| formula | space group | method | volume [Å³ per atom] | measured |
|---|---|---|---|---|
| CsLu7S11 | Cmce | GGA-PBE | 25.8 | volume 25.13 Å³/atom (293 K, diffraction) |
| NaSc(SeO3)2 | Pnma | r²SCAN | 14.3 | volume 14.24 Å³/atom (298 K, diffraction) |
| Nb3Au | Pm-3n | PBE0 | 17.6 | volume 17.66 Å³/atom (diffraction) |
| Yb | Fm-3m | vdW-DF-cx | 32.5 | Yb (P63/mmc): volume 41.63 Å³/atom (diffraction) |